Calculated properties

SiS2 in I-42d | rev-vdW-DF2 | cell volume per atom 20.2 Å^3/atom; vs measured: SiS2 (Ibam): volume 24.65 Å³/atom (diffraction)
Cl2 I1 Te6 in C2/m | r²SCAN+rVV10 | cell volume per atom 35.5 Å^3/atom
As1 Co1 O4 in P3121 | r²SCAN+U | cell volume per atom 14.4 Å^3/atom
Co1 Cs1 Cu1 F6 in C2/c | r²SCAN+U | cell volume per atom 15.3 Å^3/atom
Eu1 Ge1 H1 Rh1 in P4/nmm | DFT-r2SCAN | cell volume per atom 16.8 Å^3/atom
F5 Fe2 Li1 in Fddd | r²SCAN+U | cell volume per atom 13.6 Å^3/atom
lithium fluoride in P63/mmc | DFT-HSE06 | cell volume per atom 9.4 Å^3/atom; vs measured: LiF (Fm-3m): volume 8.17 Å³/atom (diffraction)
LaH2S2I in P21/m | DFT-r2SCAN | cell volume per atom 22.0 Å^3/atom
Au2 Bi2 In1 in P63/mmc, no spin | DFT-r2SCAN | cell volume per atom 26.3 Å^3/atom
KBePO4 in R3 | DFT-r2SCAN | cell volume per atom 12.8 Å^3/atom; vs measured: KBePO4 (Pna21): volume 12.51 Å³/atom (diffraction)
LuCrO4 in I41/amd | DFT-r2SCAN | cell volume per atom 12.6 Å^3/atom; vs measured: volume 12.76 Å³/atom (diffraction)
Br5 K1 Sn2 in I4/mcm | r²SCAN+rVV10 | cell volume per atom 30.8 Å^3/atom
C7H5N3S2 in P1 | r²SCAN+D4 | cell volume per atom 13.3 Å^3/atom
MnB2O4 in I-42d | r²SCAN+U | cell volume per atom 8.2 Å^3/atom
Ag1 Ba2 I1 O6 in I4/m | r²SCAN+rVV10 | cell volume per atom 15.0 Å^3/atom
NaSrSb in P-62m | DFT-r2SCAN | cell volume per atom 31.9 Å^3/atom
olivine-type Mg2SiS4 | DFT-r2SCAN | cell volume per atom 20.0 Å^3/atom
Ba2 Cl2 Li1 N1 in R3m | DFT-r2SCAN | cell volume per atom 26.0 Å^3/atom
O26 Sr12 in P-1 | DFT-r2SCAN | cell volume per atom 14.7 Å^3/atom
F6 Li1 Ni1 V1 in P42nm | r²SCAN+U | cell volume per atom 10.9 Å^3/atom
PbHgF6 in P21/m | DFT-PBEsol | cell volume per atom 13.2 Å^3/atom
Cl4 O1 Ta1 Tl1 in C2 | r²SCAN+rVV10 | cell volume per atom 23.6 Å^3/atom
I6 Sc1 W1 in Fm-3m | r²SCAN+rVV10 | cell volume per atom 44.7 Å^3/atom
B1 Re1 in P-6m2 | DFT-r2SCAN | cell volume per atom 10.6 Å^3/atom
B4 Re1 U1 in Pbam, no spin | DFT-r2SCAN | cell volume per atom 10.2 Å^3/atom
Ag1 Na1 S1 in P4/nmm | DFT-r2SCAN | cell volume per atom 19.7 Å^3/atom
Ca4 O5 Sr1 in R-3m | r²SCAN+U | cell volume per atom 14.4 Å^3/atom
Ga2 I8 Pt1 in C2/m | r²SCAN+rVV10 | cell volume per atom 39.1 Å^3/atom
Mn2 Sb1 Te1 Tl1 in P3m1 | DFT-r2SCAN | cell volume per atom 29.9 Å^3/atom
Al1 Lu1 Ni1 Si2 in I-4m2 | DFT-r2SCAN | cell volume per atom 15.3 Å^3/atom
Cs2 Pb4 Pd1 in I4/mcm | r²SCAN+rVV10 | cell volume per atom 42.1 Å^3/atom
BaCrSe3 in P21 | r²SCAN+rVV10 | cell volume per atom 27.5 Å^3/atom